Calculated properties

At the PBE level, As4Cr4CsK [C2/m] shows a unit cell dimension a of 16.81 Å, a b-axis length of 3.790 Å, a c of 6.722 Å, a ρ of 5.375 g/cm^3, an average nearest-neighbor distance of 2.618 Å and an angle between the a and c axes of the conventional cell of 101.4 deg. At the PBEsol level, CdLa2O6Sn [P21/c] (strained +1.2% in shear between [100] and [010]) shows an average nearest-neighbor distance of 2.146 Å, a shortest Cd–neighbor distance in the first coordination shell of 2.182 Å and a d_max from Cd to its first coordination shell of 2.401 Å. According to PBEsol, InN3ScY [Imm2] (strained +3.6% in shear between [001] and [100]) (remark: without LO-TO splitting) has a highest phonon wavenumber at q = 0 (without LO–TO splitting) of 547 cm-1. At the PBEsol level, CsLiNbO6Ta [R3m] shows a ΔHf of -2.5 eV atom⁻¹. According to r2SCAN+SOC, Pb2HfTiO6 [I4mm] has a V/N of 13 Å³/atom. According to PET-MAD-S 1.6 (machine-learned potential), InP4Sc2Y [I4/mmm] has an elastic stiffness c44 of 35.68 GPa, a νH of 0.275, a polycrystalline longitudinal sound velocity of 6.080 km s⁻¹, a transverse elastic wave velocity in the polycrystal of 3.389 km s⁻¹ and a Debye characteristic temperature from elastic data of 409.6 K. According to MS2, corundum-type diindium trioxide [R-3c] has a V/N of 13 Å³/atom. As measured, it has a volume of 12.61 Å³/atom (diffraction). At the CHGNet 0.3.0 (machine-learned potential) level, Ga3O4 [Fd-3m] shows a V/N of 11 Å³/atom. According to PBE+D3(BJ), barium dichloride [P-3m1] has a GH of 6.00 GPa, a Young's modulus (Voigt–Reuss–Hill average) of 15.87 GPa, an energy difference ΔE with respect to the Pnma phase of 142.1 meV atom⁻¹ and a νH of 0.322. At the PBEsol level, a freestanding sheet of boron monophosphide (remark: without LO-TO splitting) shows a highest phonon wavenumber at q = 0 (without LO–TO splitting) of 971 cm-1. At the GW (G0W0 from PBE) level, α-aluminum trihydride shows a computed energy band gap of 4.6 eV. Experimentally, it has an optical gap of 3.72 eV (powder, UV-vis diffuse reflectance absorption edge). According to PBE, BiCl6Li [R-3] (+2% [0001] uniaxial strain, lateral dimensions fixed) has a strain energy Es of 0.609 meV atom⁻¹ and a stress along the uniaxial loading direction (positive for tension) of 0.510 GPa. At the GFN1-xTB (tight binding) level, CoSi [P63/mmc] shows a V/N of 13 Å³/atom. According to r2SCAN, N8Nb5Ta3 [P3m1] ((0001) biaxial strain, ε = +1.5%) has an ε⊥ (normal to the (0001) plane) of -0.490 %. According to PBEsol, CuPt-ordered AsGa2P has a computed energy band gap of 1.0 eV. Experimentally, AsGa2P (alloy, F-43m) has a band gap of 2.0 eV (300 K). According to PET-MAD-S 1.6 (machine-learned potential), Cu2Ge2HfTi [I4mm] has a V/N of 15 Å³/atom. At the r2SCAN level, Ge5Se4Te [C2/m] (at 2 GPa) shows a unit cell dimension a of 13.19 Å, a b-axis length of 3.986 Å, a c of 9.757 Å, a ρ of 5.994 g/cm^3, an average nearest-neighbor distance of 2.756 Å and a relative change in volume ΔV/V0 of -3.321 %. According to GFN1-xTB (tight binding), wurtzite indium monoarsenide has an elastic stiffness c44 of 11.19 GPa, a νH of 0.378, a HV (empirical estimate) of 2.126 GPa, a polycrystalline longitudinal sound velocity of 3.580 km s⁻¹, a transverse elastic wave velocity in the polycrystal of 1.585 km s⁻¹ and a Debye characteristic temperature from elastic data of 175.1 K. Measurements on InAs (F-43m) find a Poisson's ratio of 0.282 (isotropic average of measured elastic constants), a longitudinal speed of sound of 4.28 km/s and a transverse speed of sound of 2.35 km/s. Measurements on InAs (sphalerite, F-43m) find a Vickers hardness of 3.3 GPa and a Debye temperature of 249 K. According to PBE, Os4Sb12Y [Im-3] has a V/N of 25 Å³/atom. At the HSE06 level, a freestanding sheet of Bi2GeS2Te2 shows a computed energy band gap of 1.3 eV. At the LDA level, NiV2 [Fm-3m] shows a ΔHf of 0.5 eV atom⁻¹. According to PBE+D3(BJ), a freestanding sheet of Mo2SnTe8W (uniaxially strained in-plane by +2.25%, normal to a shortest lattice vector, remaining dimensions unchanged) has an average nearest-neighbor distance of 2.776 Å, a thickness between the outermost atoms of 11.14 Å, a shortest Sn–neighbor distance in the first coordination shell of 2.919 Å and a d_max from Sn to its first coordination shell of 3.497 Å. At the GLLB-SC level, AlAs4In3 [P-43m] (lattice fixed to that of AlGa3As4) shows a computed lowest direct bandgap of 2.102 eV. According to PBEsol, Cd6Hg2S3Se5 [R3m] has a V/N of 21 Å³/atom.